With PBE+U, we obtain for Cs4FeGe2O7 (No. 2) a net magnetization of 0.29 μB/atom.

Calculations on calcite-type VBO3 (R-3c) with TPSS yield a net magnetization of 0.40 μB/atom. Experiment gives it a saturation moment per atom of 0.362 μB (single crystal, static magnetisation).

Calculations on Cu2HfVO4 (No. 123) with revPBE yield a net magnetization of 0.30 μB/atom.

With DFT (LDA), we obtain for CrTiCN (No. 47) (+1.5% shear strain between [010] and [001]) a net magnetization of 0.00 μB/atom.

Calculations on antiperovskite Co3SnC (+1.2% biaxial strain in the (001) plane) with DFT (PBEsol) yield a net magnetization of 0.34 μB/atom.

With r2SCAN+rVV10, we obtain for HfTi2WO8 (No. 44) a net magnetization of 0.17 μB/atom.

Calculations on Cr3Ag4CdO8 (R-3m) with PBE+U yield a net magnetization of 0.51 μB/atom.

Calculations on zincblende vanadium(III) nitride with TPSS yield a net magnetization of 0.47 μB/atom.

Calculations on Ca3YFeO6 (No. 167) with DFT (r2SCAN) yield a net magnetization of 0.00 μB/atom.

Calculations on Rh2Cu (I4/mcm) with DFT (r2SCAN) yield a net magnetization of 0.78 μB/atom.

With DFT (PBEsol), we obtain for TiTaO4 (No. 109) a net magnetization of 0.16 μB/atom.

With DFT (r2SCAN), we obtain for YFeVO4 (No. 11) a net magnetization of 0.00 μB/atom.

Calculations on K4CuAs2 (No. 166) with DFT (PBEsol) (remark: doubtful) yield a net magnetization of 0.14 μB/atom.

With revPBE, we obtain for cubic perovskite BaRuO3 (Pm-3m) (+2% uniaxial strain along [111]) (remark: doubtful) a net magnetization of 0.35 μB/atom. In experiments on unstrained BaRuO3 (3C cubic perovskite, Pm-3m), the saturation moment per atom is 0.16 μB.

Calculations on CoB2O4F (P32) with PBE+U yield a net magnetization of 0.25 μB/atom.

Calculations on TlCuAl2O4 (No. 187) with HSE06+D3(BJ)-ATM yield a net magnetization of 0.01 μB/atom.

Calculations on CsCl-type TiCu (started as P4/mmm) with DFT (PBE) yield a net magnetization of 0.43 μB/atom.

Calculations on TlNiO2 (No. 194) with PBE+U yield a net magnetization of 0.33 μB/atom.

With PW91, we obtain for Co4Al3Fe (No. 123) a net magnetization of 0.66 μB/atom.

Calculations on FePtCdPb (No. 99) (on the lattice of FeNiCdPb) with DFT (PBEsol) yield a net magnetization of 0.60 μB/atom.

Calculations on Ca2NiWO6 (No. 225) with DFT (r2SCAN) yield a net magnetization of 0.20 μB/atom.

Calculations on NbVO4 (I-4m2) with DFT (PBE) yield a net magnetization of 0.31 μB/atom.

With DFT (PBEsol), we obtain for Fe2CoNi3B6 (No. 38) (-2.25% biaxial strain in the (010) plane) a net magnetization of 0.16 μB/atom.

With DFT (PBEsol), we obtain for triiron silicide (No. 223) a net magnetization of 1.52 μB/atom. Experimentally, Fe3Si (Fm-3m) has a saturation moment per atom of 1.2 μB (saturation magnetization).

Calculations on cobalt(II) tantalate (No. 12) (-2.4% biaxial strain in the (001) plane, other dimensions held) with DFT (PBEsol) yield a net magnetization of 0.33 μB/atom.

Calculations on Mn6RuPtN2 (No. 123) (+0.75% biaxial strain in the (001) plane) with DFT (PBEsol) (remark: doubtful) yield a net magnetization of 1.07 μB/atom.

With DFT (r2SCAN), we obtain for BaLaFe2O6 (No. 225) a net magnetization of 0.84 μB/atom.

With DFT (PBE), we obtain for TaCrC2 (No. 166) a net magnetization of 0.43 μB/atom.

Calculations on MnRh6Co (P-6m2) (-3.6% uniaxial strain along [1-100]) with DFT (PBEsol) yield a net magnetization of 0.05 μB/atom.

Calculations on MnFeNi6 (P4/mmm) (-3.6% biaxial strain in the (001) plane, other dimensions held) with DFT (LDA) yield a net magnetization of 1.08 μB/atom.

With DFT (r2SCAN), we obtain for YVO3 (No. 221) (remark: doubtful) a net magnetization of 0.40 μB/atom.

With DFT (PBEsol), we obtain for K2AgCoF6 (No. 225) a net magnetization of 0.34 μB/atom.